Simulation summary

We ran PET-OMat-S (machine-learned potential) on WIr (space group Cmmm) and found that its cell volume per atom is 15 Å³/atom. In experiments on WIr (Pmma), the volume is 14.78 Å³/atom (diffraction). When Si5GeC2Sn2 (space group Cm) is calculated with MACE-MPA-0 (machine-learned potential), the G_Hill is 37.77 GPa, the E_VRH is 98.80 GPa, the highest Γ-point phonon frequency of the simulation cell is 628.2 1/cm, the ΔE_mix vs. Cm Si₅Ge₃Sn₂ and Cm Si₅C₃Sn₂ is 36.27 meV/atom, the VRH Poisson's ratio is 0.308 and the empirically predicted hardness H_V is 5.703 GPa. When SnZnCs₂Te₄ (space group I4̄2m, no. 121) is calculated with DFT (r2SCAN), the E_f is -0.8 eV per atom. We ran SOGGA on a free-standing 2D crystal of CoC₄N₂H₈O₄ (space group C2/m, no. 12) (1-layer slab) and found that its work function Φ is 4.2 eV.